Simulation summary

According to PBE, monoclinic AlNbO4 (C2/m) has a shortest Al–neighbor distance in the first coordination shell of 1.862 Å and a maximum distance from Al to its first-shell neighbors of 1.991 Å.

According to r2SCAN, a sheet of LaYGeI2 (-1.5% biaxial strain in its plane) has a hole effective mass mh* harmonically averaged over directions of 0.527 m_e, a ΔE vs. the undeformed cell of 4.185 meV per atom and an average in-plane stress σ2D (+ tensile, − compressive) of -1.343 N/m.

At the PBE level, tetragonal Al₃As₂Sb (I-4m2, #119) shows a mean atomic volume of 25.6 A^3/atom.

At the PBE+D3(BJ) level, hexagonal WSSe (P-6m2, #187) (+0.8% biaxial strain parallel to (0001)) shows an ε⊥ (normal to the (0001) plane) of -0.271 %.

According to revPBE, θ-tantalum nitride (uniaxial strain ∥ [1-100]: +1.6%) has a mean atomic volume of 11.2 A^3/atom. When unstrained TaN (P-6m2) is measured, the volume is 10.78 Å³/atom (diffraction).

At the WC level, SrPbTi2O6 (Pmm2) (remark: doubtful: it includes the strain energy of another functional's geometry) shows an E_f of -2.80 eV atom⁻¹.

At the SevenNet-l3i5 (machine-learned potential) level, orthorhombic CuCo (Cmmm, #65) shows an E_f of 0.11 eV atom⁻¹.

According to MACE-MPA-0 (machine-learned potential), InAuNiSn (P3m1) has a lowest q = 0 optical phonon frequency ν_opt (minus sign if imaginary) of 82.59 cm-1.

According to GFN1-xTB (tight binding), hexagonal-diamond Ge (P63/mmc) has a mean atomic volume of 24.3 A^3/atom. Experiment gives Ge (Fd-3m) a volume of 22.64 Å³/atom (298 K, diffraction).

According to PET-OMAD-S (machine-learned potential), tetragonal Sb₄N₅ (I4/m, #87) has an E_f of 0.74 eV atom⁻¹.

According to PBE, a 2D form of Cr₂F₃Cl₃ has a magnetic moment per atom of 0.75 Bohr magnetons per atom.

According to LDA, cubic MgF₂ (magnesium fluoride) (Pa-3, #205) has a static dielectric constant of 9.5. In the lab, MgF2 (P42/mnm) shows a static permittivity of 5.29 (at 300 K, by the two-fluid substitution method, on a polycrystal).

At the HSE06@PBE level, orthorhombic Ba₃B₂As₄ (P2₁2₁2₁, #19) (pressurized to 8 GPa) shows a computed direct band gap of 0.817 eV.

At the PBEsol+D3 level, rhombohedral KClF₂ (R-3m, #166) shows a mean atomic volume of 17.2 A^3/atom.

At the HSE06@PBE level, monoclinic ZrSSe (C2/m, #12) (uniaxial strain ∥ [010]: +1.5%) shows a computed direct band gap of 1.378 eV.

At the PBE+D3(BJ) level, trigonal ZnCdSSe (P3m1, #156) shows a hole effective mass mh* harmonically averaged over directions of 0.321 m_e.

According to PBEsol, tetragonal Ni₃Ru₃ZrSc (P-4m2, #115) has a mean atomic volume of 13.6 A^3/atom.

At the SevenNet-0 (machine-learned potential) level, HfZrNb2O8 (P-4m2) (+1.5% biaxial strain in the (001) plane) shows a ΔE vs. the undeformed cell of 6.545 meV per atom and a mean biaxial stress (tension positive) of 6.107 GPa.

According to HSE06, tetragonal MnMgTe₂ (P-4m2, #115) (remark: not the ground state) has a magnetic moment per atom of 1.25 Bohr magnetons per atom.

According to PBEsol, tetragonal Ga₃Co (P4₂/mnm, #136) has a mean atomic volume of 15.1 A^3/atom. Measurements on it find a volume of 15.64 Å³/atom (diffraction).

At the r2SCAN level, tetragonal HgCuPb₂O₄ (P4/mmm, #123) shows a mean atomic volume of 16.5 A^3/atom.

According to PBEsol, monoclinic Sn₂AuAg₅ (Pm, #6) has a calculated density of 11.10 g/cm3, a ⟨dNN⟩ of 2.910 Å, a cell parameter a of 5.109 Å, a length of lattice vector b of 4.796 Å, a unit-cell parameter c of 5.947 Å and a β (conventional cell) of 90.04 degrees.

At the PBEsol level, tetragonal Ni₄PtFe₅ (P4/mmm, #123) (shear strain of +5.4% between the [100] and [001] directions) shows a magnetic moment per atom of 1.61 Bohr magnetons per atom.

According to LDA, trigonal W₅Mo₃N₈ (P-3m1, #164) (remark: doubtful: it includes the strain energy of another functional's geometry) has a configurational energy (Cm ordering taken as zero) of 6.565 meV per atom.

According to PBEsol, Li4AlTaO6 (Amm2) (+3% biaxial strain in the (100) plane, other dimensions held) has a ⟨dNN⟩ of 1.891 Å, a shortest Li–neighbor distance in the first coordination shell of 1.991 Å and a maximum distance from Li to its first-shell neighbors of 2.210 Å.

At the r2SCAN level, AlB2-type hafnium diboride shows a DOS within ~0.2 eV of EF of 0.095 states/eV per atom, a G_VRH of 257.9 GPa, a modulus of elasticity (Hill average) of 582.4 GPa, an elastic constant C11 of 629.6 GPa, an elastic constant C12 of 65.25 GPa and an elastic constant C13 of 124.9 GPa. Experiment gives it a shear modulus of 223 GPa (ceramic) and a Young's modulus of 500 GPa (polycrystal).

According to r2SCAN, trigonal PtPdAsI (P3m1, #156) (remark: doubtful) has a mean Fermi speed of 3.297 10⁵ m/s.

According to PBE, cubic B₄P₃N (P-43m, #215) has a computed E_gap of 0.60 eV.

At the PBEsol level, LaY3Pt4Bi4 (Cm) (+1.2% biaxial strain in the (001) plane) shows a maximum distance from La to its first-shell neighbors of 2.985 Å and an ε⊥ (normal to the (001) plane) of -1.037 %.

According to PBE, orthorhombic SnFe₂V (Ama2, #40) has a calculated density of 8.050 g/cm3, a ⟨dNN⟩ of 2.518 Å, a cell parameter a of 4.293 Å, a length of lattice vector b of 9.635 Å, a unit-cell parameter c of 5.613 Å and an average distance from the Fe site to its first coordination shell of 2.693 Å.

According to PET-MAD-S 1.6 (machine-learned potential), HfZrW2Mo2 (Imm2) (+0.75% biaxial strain in the (001) plane) has a ΔE vs. the undeformed cell of 1.635 meV per atom and a mean biaxial stress (tension positive) of 1.914 GPa.

At the PBE level, cubic PbCdPt (F-43m, #216) shows a DOS within ~0.4 eV of EF of 0.414 states/eV per atom.